At the LDA level, an isolated sheet of molybdenum ditelluride (remark: without LO-TO splitting) shows a highest Γ-point phonon frequency of 299 cm^-1.
At the EAM (force field) level, NiAg (R-3m, No. 166) (remark: without LO-TO splitting) shows a highest Γ-point phonon frequency of 225 cm^-1.
At the SevenNet-0 (machine-learned potential) level, InScO3 (P3m1, No. 156) (same cell size and shape as LaScO3) (remark: without LO-TO splitting) shows a highest Γ-point phonon frequency of 579 cm^-1.
At the GFN1-xTB (tight binding) level, Ga3PAs2 (P3m1) (-0.75% biaxial strain in the (0001) plane) (remark: without LO-TO splitting) shows a highest Γ-point phonon frequency of 313 cm^-1.
At the r²SCAN level, LaHg2 (P6/mmm, No. 191) (-2% (0001) biaxial strain) (remark: without LO-TO splitting) shows a highest Γ-point phonon frequency of 130 cm^-1.
According to SevenNet-0 (machine-learned potential), La2ScAlO6 (P4/mmm, No. 123) (remark: without LO-TO splitting) has a highest Γ-point phonon frequency of 726 cm^-1.
At the MACE-MPA-0+D3(BJ) (machine-learned potential) level, Lu2GaYO6 (P-6m2, No. 187) (remark: without LO-TO splitting) shows a highest Γ-point phonon frequency of 691 cm^-1.
According to GGA-PBEsol, AlBAs2 (R3m, No. 160) (same cell size and shape as AlBP2) (remark: without LO-TO splitting) has a highest Γ-point phonon frequency of 708 cm^-1.
At the PET-MAD-S 1.6 (machine-learned potential) level, PbCd2SSe2 (P-3m1, No. 164) (+2.4% (0001) biaxial strain) (remark: without LO-TO splitting) shows a highest Γ-point phonon frequency of 210 cm^-1.
Experiment gives unstrained SiC (3C (zinc blende), F-43m) a highest zone-centre phonon of 797.5 cm⁻¹ (292 K, FTIR reflectance). At the GGA-PBEsol level, rock-salt SiC (Fm-3m) (+3% biaxial strain in the (001) plane) (remark: without LO-TO splitting) shows a highest Γ-point phonon frequency of 572 cm^-1.
According to r²SCAN, BaBrI (F-43m, No. 216) (remark: without LO-TO splitting) has a highest Γ-point phonon frequency of 93 cm^-1.
At the PET-MAD-S 1.6 (machine-learned potential) level, Y4Sb2Te3 (P-43m, No. 215) (remark: without LO-TO splitting) shows a highest Γ-point phonon frequency of 187 cm^-1.
At the EAM (force field) level, AgCu2Al (F-43m) (remark: without LO-TO splitting) shows a highest Γ-point phonon frequency of 231 cm^-1.
At the SevenNet-l3i5 (machine-learned potential) level, PtPdSi (F-43m, No. 216) (remark: without LO-TO splitting) shows a highest Γ-point phonon frequency of 277 cm^-1.
According to GFN1-xTB (tight binding), TaW2MoSe8 (Pmm2, No. 25) (remark: without LO-TO splitting) has a highest Γ-point phonon frequency of 300 cm^-1.
At the GGA-PBEsol level, ordered In0.5Al0.5N (Pmn2_1, No. 31) (remark: without LO-TO splitting) shows a highest Γ-point phonon frequency of 721 cm^-1.
At the vdW-DF-C09 level, SrAuAs (P6_3/mmc, No. 194) (-3% (10-10) biaxial strain) (remark: without LO-TO splitting) shows a highest Γ-point phonon frequency of 197 cm^-1.
At the PET-MAD-S 1.6 (machine-learned potential) level, TiNbRu2 (P4/mmm) (remark: without LO-TO splitting) shows a highest Γ-point phonon frequency of 244 cm^-1.
According to MACE-MPA-0 (machine-learned potential), ordered Sn0.2Si0.8C (P3m1, No. 156) (remark: without LO-TO splitting) has a highest Γ-point phonon frequency of 829 cm^-1.
In the lab, unstrained SiO2 (rutile (stishovite), P42/mnm) shows a highest zone-centre phonon of 967 cm⁻¹ (Raman scattering). According to BKS (force field), orthorhombic tridymite (SiO2) (C2221) (+2% biaxial strain in the (001) plane) (remark: without LO-TO splitting) has a highest Γ-point phonon frequency of 1268 cm^-1.
In the lab, Si0.5Ge0.5 (diamond-type random alloy, Fd-3m) shows a highest zone-centre phonon of 490 cm⁻¹ (film, 300 K, Raman scattering). According to GGA-PBE, SiGe (Pmma) (remark: without LO-TO splitting) has a highest Γ-point phonon frequency of 467 cm^-1.
According to r²SCAN, Ca3In2 (P4/mbm) (remark: without LO-TO splitting) has a highest Γ-point phonon frequency of 186 cm^-1.
At the PET-MAD-S 1.6 (machine-learned potential) level, TaV2Si3C6 (P3m1, No. 156) (remark: without LO-TO splitting) shows a highest Γ-point phonon frequency of 860 cm^-1.
At the GGA-PBE level, Pd2GeSi (P21/m) (remark: without LO-TO splitting) shows a highest Γ-point phonon frequency of 338 cm^-1.